Q: What does PET-OMat-S (machine-learned potential) give for In3AlN2As2 [R3m]?
A: The mean atomic volume is 20.9 Å³/atom.

Task: estimate the WC result for Pb2AlTaO6 [Fm-3m] (-2% biaxial strain in the (001) plane).
Answer: mean atomic volume 11.8 Å³/atom

Task: estimate the HSE06 result for AgPt [P4/nmm] (superlattice period 2 + 2).
Answer: mean atomic volume 16.2 Å³/atom

Task: estimate the PBEsol result for In5P2As3 [I-4m2].
Answer: mean atomic volume 27.0 Å³/atom

Task: estimate the PET-OMAD-S (machine-learned potential) result for SrAuCuSi2 [I-4m2] (-1.6% uniaxial strain along [001]).
Answer: mean atomic volume 18.0 Å³/atom

Task: estimate the PBEsol result for CaCu2P4 [I4/mmm].
Answer: mean atomic volume 17.6 Å³/atom

Q: What does SCAN give for strontium carbonate [R3m] (+0.75% axial strain in the [0001] direction)?
A: The mean atomic volume is 12.7 Å³/atom.
Experiment gives unstrained SrCO3 (Pnma) a volume of 12.84 Å³/atom (diffraction).

Task: estimate the r2SCAN+SOC result for TiNbSi4 [F222].
Answer: mean atomic volume 14.3 Å³/atom